DFT results

Calculations on trigonal Ag₂InGaSe₄ (P3̄m1, No. 164) with WC yield a density of states within about 0.2 eV of the Fermi energy of 0.096 states/eV per atom. Calculations on trigonal Mo₂SSe₂Te (P3m1, No. 156) with evGW@r²SCAN yield a calculated E_gap of 1.08 eV. With r²SCAN, we obtain for orthorhombic Ge₂Si₂C (Imm2, No. 44) (at 8 GPa) a unit cell dimension a of 3.526 Å, a b lattice parameter of 3.554 Å, a c of 25.41 Å, a calculated density of 4.452 g/cm^3, an average distance from each atom to its closest neighbor of 2.123 Å and a shortest Ge–neighbor distance in the first coordination shell of 2.049 Å. Calculations on cubic LiZrIrSn (F4̄3m, No. 216) with GGA-PBEsol yield a minimum optical phonon frequency ω_min at the Γ point (imaginary modes negative) of 155.7 cm^-1, a mean electronic dielectric constant ε_∞ of 16.88, an orientationally averaged refractive index in the long-wavelength limit of 4.108 and an extraordinary minus ordinary refractive index of 0.000. With r²SCAN-L, we obtain for Sb4O2S2TeSe (P-1) (P-1 order with 67% unlike pairs) (remark: doubtful: it includes the strain energy of another functional's geometry) an E − E(Cm ordering) of 1.796 meV per atom. Calculations on LaMnSbO6 (P312) with r²SCAN+rVV10 yield an electron band mass of 1.31 m_0. Calculations on In4MnPd5 (P4/mmm) with GGA-PBEsol (remark: not the ground state) yield a density of states within about 0.2 eV of the Fermi energy of 0.395 states/eV per atom, a spin polarisation near the Fermi level of -7.22 %, a Hill shear modulus of 35.38 GPa, a Hill-averaged Young's modulus of 97.97 GPa, an elastic stiffness constant C11 of 159.4 GPa and an elastic stiffness constant C12 of 133.5 GPa. With HSE06, we obtain for hexagonal trititanium aluminide (P6₃/mmc, No. 194) (biaxially strained by -1.2% in the (101̄0) plane) a strain energy of 2.911 meV per atom and a mean in-plane stress (negative in compression) of -2.736 GPa. Calculations on rutile vanadium dioxide (P4₂/mnm, No. 136) (under +1.5% shear between [001] and [100]) with r²SCAN yield an average distance from each atom to its closest neighbor of 1.904 Å, a shortest O–neighbor distance in the first coordination shell of 1.904 Å and a largest O–ligand distance in the first coordination shell of 1.928 Å. With SevenNet-0 (machine-learned potential), we obtain for YNiSi (I41md) a Hill shear modulus of 27.60 GPa, a Hill-averaged Young's modulus of 75.84 GPa, an elastic stiffness constant C11 of 123.7 GPa, an elastic stiffness constant C12 of 78.61 GPa, an elastic stiffness constant C13 of 89.50 GPa and an elastic stiffness constant C33 of 144.9 GPa. With evGW0@r²SCAN, we obtain for monoclinic Cd₂Zn₂Se₃Te (C2, No. 5) (biaxially strained by +1% in the (001) plane) a calculated E_gap of 1.74 eV. Calculations on Mg3Au2Zn (Cmmm) (-2% uniaxial strain along [010]) with r²SCAN yield a unit cell dimension a of 4.464 Å, a b lattice parameter of 13.24 Å, a c of 3.489 Å, a calculated density of 8.571 g/cm^3, an average distance from each atom to its closest neighbor of 2.797 Å and a shortest Au–neighbor distance in the first coordination shell of 2.761 Å. Calculations on CI4 (I-42m) (+1.6% uniaxial strain along [110]) with HSE06+D3 yield a calculated minimum direct band gap of 2.141 eV. With HSE06, we obtain for cubic trilithium phosphate (P4̄3m, No. 215) a calculated E_gap of 7.49 eV. Experiment gives Li3PO4 (γ, Pnma) a band gap of 8.0 eV (single crystal). Calculations on PbHgS2 (P4/mmm) with BEEF-vdW (remark: without LO-TO splitting) yield an ω_max(Γ) of 164 cm^-1. Calculations on Rh4Zn3Sb (I4/mmm) with GGA-PBEsol yield a density of states within about 0.2 eV of the Fermi energy of 0.215 states/eV per atom, a Hill shear modulus of 85.09 GPa, a Hill-averaged Young's modulus of 223.5 GPa, an elastic stiffness constant C11 of 329.6 GPa, an elastic stiffness constant C12 of 116.2 GPa and an elastic stiffness constant C13 of 152.3 GPa. With GGA-PBEsol, we obtain for monoclinic Ce₂NiGe (P2₁/m, No. 11) an average Ni-site bond length (9 nearest neighbors) of 2.844 Å. Calculations on hexagonal SrMgAl₄ (P6/mmm, No. 191) with vdW-DF-cx yield a V/N of 22.3 Å³/atom. Calculations on Ga2Al5P7 (R3m) with PET-OMat-S (machine-learned potential) yield a ΔE_f of -0.57 eV atom⁻¹. With BEEF-vdW, we obtain for tetragonal Y₂CoPdC (P4/mmm, No. 123) (biaxially strained by -1% in the (001) plane) a V/N of 17.6 Å³/atom. With TPSSh, we obtain for monoclinic CuNCO (P2₁/m, No. 11) a calculated E_gap of 3.99 eV. With HSE06+D3, we obtain for monoclinic C₆H₈N₂O₂ (P2₁/c, No. 14) a calculated minimum direct band gap of 3.351 eV. With r²SCANh, we obtain for monoclinic Ge₂SnO₄ (C2/m, No. 12) a calculated minimum direct band gap of 3.367 eV. Calculations on orthorhombic Ga₆AlPSb₆ (Imm2, No. 44) (-3% biaxial strain in (001), no Poisson relaxation) with HSE06 yield a calculated minimum direct band gap of 1.133 eV, a reciprocal of the direction-averaged inverse hole effective mass of 0.187 m_0, a strain energy of 22.24 meV per atom and a mean in-plane stress (negative in compression) of -4.611 GPa. Calculations on Mg2Zn3Se2O3 (P1) with GGA-PBEsol yield a ΔE_f of -1.43 eV atom⁻¹. Calculations on orthorhombic cesium lead triiodide (Cmcm, No. 63) with r²SCAN yield a K_0 of 15 GPa. Experimentally, CsPbI3 (Pnma) has a bulk modulus of 14 GPa (powder, synchrotron XRD in a diamond anvil cell). Calculations on monoclinic Ag₃HfCl₇ (Cm, No. 8) with r²SCAN (remark: doubtful: it includes the strain energy of another functional's geometry) yield a ΔE_f of -1.26 eV atom⁻¹. With HSE06+D3, we obtain for cubic krypton (Fm3̄m, No. 225) a calculated minimum direct band gap of 8.646 eV and a median of the energy distribution of optical transitions of 14.24 eV. Experimentally, Kr (solid, Fm-3m) has a band gap of 11.6 eV (single crystal). With GGA-PBEsol, we obtain for cubic CaCu₄In (F4̄3m, No. 216) (biaxially strained by +2% in the (110) plane) a density of states within about 0.2 eV of the Fermi energy of 0.462 states/eV per atom, a strain energy of 6.069 meV per atom and a mean in-plane stress (negative in compression) of 3.278 GPa. Calculations on tetragonal FePt₃Cu₂ (P4/mmm, No. 123) with GGA-PBEsol (remark: doubtful: the cell is unstable against strain in DFT) yield an elastic stiffness constant C11 of 203.7 GPa, an elastic stiffness constant C12 of 251.6 GPa, an elastic stiffness constant C13 of 210.5 GPa, an elastic stiffness constant C33 of 283.1 GPa and an elastic stiffness constant C44 of 117.0 GPa. Calculations on AuAlS2 (P42/m) with PET-MAD-S 1.6 (machine-learned potential) (remark: without LO-TO splitting) yield an ω_max(Γ) of 509 cm^-1. Calculations on tetragonal NpCuSbO (P4/nmm, No. 129) (under +1.8% shear between [110] and [001]) with r²SCAN yield a density of states within about 0.2 eV of the Fermi energy of 0.742 states/eV per atom, a spin polarisation near the Fermi level of 74.34 % and a largest on-site spin moment of 3.468 μ_B.